## VCo$_{2}$Ir (space group #123)
r2SCAN results
net spin moment: 0.43 μ_B/atom

## Ba$_{2}$Ir$_{2}$In$_{3}$Sn (space group #8)
r2SCAN results
σ$_{abs}$/V for a small spherical nanoparticle in water at λ = 400–700 nm: 21 μm²/μm³
σ$_{abs}$/V for a small spherical nanoparticle in water at λ = 700–1350 nm: 6.3 μm²/μm³

## MgFeAlO$_{4}$ (space group #91)
r²SCAN+U results
avg. Bader charge (Mg): 1.75 e
avg. Bader charge (Fe): 1.86 e
avg. Bader charge (Al): 2.59 e
avg. Bader charge (O): -1.55 e

## Li$_{6}$CuCl$_{8}$ (space group #139)
HSE06 results
calculated E$_{g}$: 2.34 eV

## C$_{13}$H$_{11}$FeN$_{2}$O$_{9}$ (space group #2)
r²SCAN+rVV10 results
avg. Bader charge (N): -1.06 e
avg. Bader charge (H): 0.33 e
avg. Bader charge (Fe): 1.91 e
avg. Bader charge (C): 0.56 e
avg. Bader charge (O): -1.19 e

## ScRhGa2 (space group Cmcm)
r2SCAN results
hyperbolic bandwidth: 0.00 eV
avg. Im ε$_{inter}$ for λ from 800 to 2500 nm: 28

## C$_{32}$H$_{34}$Cl$_{4}$O$_{6}$W$_{2}$ (space group #2)
r²SCAN+rVV10 results
spin-orbit-corrected cohesive energy E$_{coh}$: 4.85 eV per atom

## Fe$_{2}$TaGe (space group #225)
r2SCAN results
plasma energy: 3.69 eV
rms band velocity at the Fermi level: 5.08 ×10⁵ m/s
electrical resistivity times electron MFP: 19.5 ×10⁻¹⁶ Ω m²

## Ce$_{2}$TcNi$_{3}$Si$_{4}$ (space group #115)
r2SCAN results
ρλ product along the least favorable axis: 51.1 ×10⁻¹⁶ Ω m²
spin polarization of the current: -25 %

## Ba$_{4}$GdSbO$_{8}$ (space group #65)
r2SCAN results
magnetization: 0.34 T

## Ba₂ZnB₂S₆ (space group C2/m, #12)
r2SCAN results
effective mass of electrons: 0.69 m_0

## K₃Sc₃UTe₈ (space group R3̄m, #166)
r²SCAN+rVV10 results
U spin moment magnitude (with SOC): 2.06 Bohr magnetons
total spin moment M$_{spin}$ with spin–orbit coupling (SOC): 1.92 μB per formula unit

## ZrV2B4 (space group Immm)
r2SCAN results
plasma energy: 3.10 eV
rms band velocity at the Fermi level: 4.39 ×10⁵ m/s
electrical resistivity times electron MFP: 24.0 ×10⁻¹⁶ Ω m²
smallest principal plasma frequency: 2.88 eV
largest principal value of ω$_{p}$: 3.41 eV
resistivity × MFP along the best axis: 19.4 ×10⁻¹⁶ Ω m²

## NiPdRhS4 (space group Imma)
r2SCAN results
remark: metallic, and in good metals electrons carry most of the heat
Pugh's ductility index (B/G): 3.83
longitudinal speed of sound: 5.45 km s⁻¹
transverse sound velocity: 2.40 km s⁻¹
average sound velocity: 2.70 km s⁻¹
characteristic Debye temperature Θ: 315 K
minimal lattice thermal conductivity (k$_{min}$): 0.87 W m-1 K-1

## NaPbP$_{3}$O$_{9}$ (space group #2)
r2SCAN results
occupation n_2p per O atom: 5.0
occupied O 2p band centre relative to the VBM: -3.08 eV

## AgGa$_{9}$Al$_{2}$ (space group #12)
r2SCAN results
plasma energy: 8.40 eV
rms band velocity at the Fermi level: 12.4 ×10⁵ m/s
electrical resistivity times electron MFP: 9.13 ×10⁻¹⁶ Ω m²
smallest principal plasma frequency: 7.28 eV
largest principal value of ω$_{p}$: 8.97 eV
resistivity × MFP along the best axis: 8.01 ×10⁻¹⁶ Ω m²

## Ca5Ni4 (space group C2/m)
r2SCAN results
first-neighbor distance r(Ni–Ni): 2.27 angstrom
minimum Ca–Ni interatomic distance: 2.83 angstrom

## MgCo$_{2}$S$_{4}$ (space group #227)
r2SCAN results
elastic tensor component C$_{11}$: 147 GPa
elastic tensor component C$_{12}$: 86.6 GPa
elastic tensor component C$_{44}$: 62.6 GPa

## CsIBr$_{4}$ (space group #15)
r²SCAN+rVV10 results
calculated minimum vertical band gap in the presence of SOC: 2.06 eV

## CaY$_{2}$IrO$_{6}$ (space group #14)
r2SCAN results
net spin moment: 0.00 μ_B/atom

## SrB$_{2}$O$_{4}$ (space group #9)
r²SCAN shifted to the HSE06 gap results
long-wavelength limit of the optical refractive index n$_{∞}$: 1.65
clamped-ion dielectric permittivity ε(∞): 2.74
n at 589 nm: 1.67
birefringence in the long-wavelength limit: 0.032
Δn at 589 nm: 0.032
Abbe number (ν$_{d}$): 78
experimental value: SrB2O4 (Pbcn): refractive index = 1.65 (powder, at 589 nm, middle principal value, grain immersion)

## V4Ru5Zn (space group P4/mmm)
r2SCAN results
magnetization: 0.13 T
electron spin polarisation at ε$_{F}$: 58 %

## Pb$_{4}$FeSb$_{6}$S$_{14}$ (space group #14)
r2SCAN results
mean Fe spin magnetic moment including the spin polarization it induces: 4 Bohr magnetons

## CsAu(IO$_{3}$)$_{4}$ (space group #5)
r2SCAN results
a-axis hole mass m$_{h}$,a: 10 m_0
effective mass of holes along c*: 12 m_0
hole eff. mass (b direction): 21 m_0

## Ca$_{2}$Pd$_{3}$P$_{4}$ (space group #139)
r2SCAN results
density of states at the Fermi level: 0.37 per eV per atom

## Zr$_{6}$MnFe (space group #38)
r2SCAN results
density of states at the Fermi level: 0.93 per eV per atom

## WMnP (space group #62)
r2SCAN results
shear modulus: 111 GPa
E-modulus: 286 GPa
lateral contraction ratio ν: 0.29
density: 11.9 g/cm³
bulk modulus of elasticity: 221 GPa
universal anisotropic index: 0.48

## La7SiBi2N2 (space group I4/mmm)
r²SCAN+rVV10 results
EFG V$_{zz}$ (N): 0.12 ×10²¹ V/m²
η$_{Q}$(N): 0.00
N NQCC (absolute value): 0.057 MHz
highest ν$_{NQR}$(N): 0.043 MHz

## TmPdZn (space group #189)
r2SCAN results
ε$_{2}$ at 3 eV excluding the intraband (Drude) term: 10
ε$_{2}$ at 5 eV excluding the intraband (Drude) term: 5.5

## MgZr$_{3}$Pd$_{4}$ (space group #139)
r2SCAN results
Pd NQCC (absolute value): 18.4 MHz
highest ν$_{NQR}$(Pd): 5.03 MHz

## BaSi(AsO4)2 (space group C2/m)
r2SCAN results
hole eff. mass (b direction): 1.1 m_0
hole eff. mass (9° from [10$\bar{1}$]): 3.6 m_0
hole eff. mass (7° from [101]): 24 m_0

## beta-WCl$_{6}$
r²SCAN+rVV10 results
occupation n_5d per W atom: 4.2
occupation n_3p per Cl atom: 5.2
occupied Cl 3p band centre relative to the VBM: -1.84 eV